Calculated properties

GaCdAsS (R3m); PET-MAD-S 1.6 (machine-learned potential); lowest zone-centre optic mode frequency (negative when imaginary): 51.58 cm^-1; isotropic average of the lattice thermal conductivity tensor at 300 K: 13.39 W/(m K); lattice thermal conductivity perpendicular to the c axis at 300 K: 13.92 W/(m K); lattice contribution to the c-axis thermal conductivity at 300 K: 12.33 W/(m K); average lattice thermal conductivity of the isotopically pure crystal at 300 K: 13.83 W/(m K)
VB₂ (vanadium diboride) (R-3m), -0.8% [0001] uniaxial strain; rSCAN; N(E) within ~0.2 eV of EF: 0.181 states/eV per atom
Ni3Si2 (R-3m); DFT (PBEsol); ΔEf: -0.55 eV/atom; vs experiment: Ni3Si2 (orthorhombic, Cmc21): formation enthalpy = -224 kJ/mol (298 K)
Ruddlesden–Popper Ti₃Sr₄O₁₀, +1% (001) biaxial strain; DFT (PBEsol); lowest zone-centre optic mode frequency (negative when imaginary): -94.33 cm^-1; ε∞ (isotropic average): 5.652; orientationally averaged refractive index in the long-wavelength limit: 2.377; linear birefringence (e-ray index minus o-ray index): -0.036; vs experiment: unstrained Ti3Sr4O10 (I4/mmm): electronic permittivity = 4.7 (powder, infrared reflectivity fit)
fluorite-type In₂Au, +0.5% (110) biaxial strain; hybrid DFT (HSE06); lowest zone-centre optic mode frequency (negative when imaginary): 110.8 cm^-1
ScInN2 (P3m1), -3% uniaxial strain along [1-100]; MS-B86bl; calculated band-gap energy: 1.31 eV
VTa₂CN₂ (Ama2); AM05; N(E) within ~0.4 eV of EF: 0.301 states/eV per atom
FrKAg2Te2 (P-3m1); DFT (PBEsol); ΔEf: -0.59 eV/atom
K2Ca2PAs (P4mm); DFT (PBEsol); bulk modulus B: 25 GPa
intermetallic Au₃Sn (P6₃/mmc); DFT (r2SCAN); D_calc: 15.23 g/cm^3; average nearest-neighbour interatomic distance: 2.862 angstrom; a-axis length: 5.741 angstrom; unit-cell edge length c: 5.422 angstrom; average of the 12 shortest interatomic distances from the Au site: 3.023 angstrom
magnesium tungsten selenide MgWSe₄ (C2/c); hybrid DFT (HSE06); calculated band-gap energy: 0.59 eV
Cd5Se3Te2 (C2/m); DFT (r2SCAN); D_calc: 6.969 g/cm^3; average nearest-neighbour interatomic distance: 2.825 angstrom; a-axis length: 13.81 angstrom; length of lattice vector b: 4.110 angstrom; unit-cell edge length c: 10.17 angstrom; conventional unit cell angle β: 119.5 degrees
intermetallic LaNi₃Rh₂ (Cmmm); hybrid DFT (HSE06); volume: 15.2 Å^3/atom
SrMg3Cu2 (P6/mmm); PET-OMat-S (machine-learned potential); Voigt–Reuss–Hill shear modulus: 20.03 GPa; VRH Young's modulus: 51.31 GPa; elastic modulus C11: 59.04 GPa; elastic modulus C12: 22.36 GPa; elastic modulus C13: 31.96 GPa; elastic modulus C33: 61.96 GPa
intermetallic Mg₂Pd₂Al (Immm), +0.5% [001] uniaxial strain; hybrid DFT (HSE06) (remark: without LO-TO splitting); highest Γ-point phonon frequency: 373 cm^-1
cesium scandium sulfide CsScS₂ (P6₃/mmc), -3% [1-100] uniaxial strain; DFT (PBEsol); lowest zone-centre optic mode frequency (negative when imaginary): 49.92 cm^-1
SrCuGe3 (I4mm); DFT (r2SCAN); volume: 20.0 Å^3/atom
ordered Ba₀.₅Sr₀.₅Te (P4/mmm), +1% [001] uniaxial strain; M06; calculated band-gap energy: 3.01 eV
BiSbIn₂O₆ (Pmn2₁); DFT (PBEsol); static k value: 52.2
As₃AlN₃Sb (Cm); hybrid DFT (HSE06) (remark: without LO-TO splitting); highest Γ-point phonon frequency: 795 cm^-1
ordered Ba₀.₅Sr₀.₅F₂ (P4/mmm), superlattice with a 1 + 1 repeat; DFT (PBEsol); static k value: 7.9
intermetallic YLiAu₄ (R3m), fixed YPdAu₄ cell; DFT (r2SCAN); ρλ along the c-axis: 44.15 10⁻¹⁶ Ω m²
rubidium chromium fluoride RbCrF₆ (R-3); DFT (LDA); total magnetic moment per atom: 0.12 Bohr magnetons per atom
zirconium tungsten cobalt silicide ZrWCoSi₂ (I-4m2), -1.5% (110) biaxial strain; SevenNet-l3i5 (machine-learned potential); E_strained − E_unstrained: 6.361 meV/atom; average in-plane stress (σxx + σyy)/2 (tensile > 0): -4.382 GPa
B2 RuV, +3% (110) biaxial strain, out-of-plane dimension fixed; r2SCAN+D3(BJ)-ATM; N(E) within ~0.2 eV of EF: 1.702 states/eV per atom; average vF: 2.867 10⁵ m/s; E_strained − E_unstrained: 42.54 meV/atom; average in-plane stress (σxx + σyy)/2 (tensile > 0): 15.64 GPa
In₂CuAsSe₂ (I-4m2), -3% (001) biaxial strain; MACE-MPA-0 (machine-learned potential); lowest zone-centre optic mode frequency (negative when imaginary): 45.31 cm^-1
bismuth gallium oxide BiGaO₃ (R-3); SG4; reciprocal of the direction-averaged inverse hole effective mass: 1.512 m_0
intermetallic Li₅Pt (P4/mmm); HSEsol; bulk modulus B: 23 GPa
intermetallic Cu₃AuSn₂ (P-3m1); HISS; volume: 16.7 Å^3/atom
Mg2ZnCd2O5 (Imm2); hybrid DFT (HSE06); reciprocal of the direction-averaged inverse hole effective mass: 1.235 m_0; Voigt–Reuss–Hill shear modulus: 36.49 GPa; VRH Young's modulus: 99.34 GPa; maximum phonon frequency at Γ (simulation cell): 579.1 cm^-1; excess enthalpy over a mechanical mixture of Imm2 Mg₂Zn₃O₅ and Imm2 Mg₂Cd₃O₅: 1.408 meV/atom; ν_VRH: 0.361
intermetallic Pd₂In₃ (P-3m1); DFT (PBEsol); ΔEf: -0.50 eV/atom; vs experiment: formation enthalpy = -276.1 kJ/mol (powder, 320 K, tin solution calorimetry)
rubidium lanthanum lead fluoride RbLaPbF₆ (P3), fixed CsLaPbF₆ cell; DFT (PBEsol); calculated band-gap energy: 5.04 eV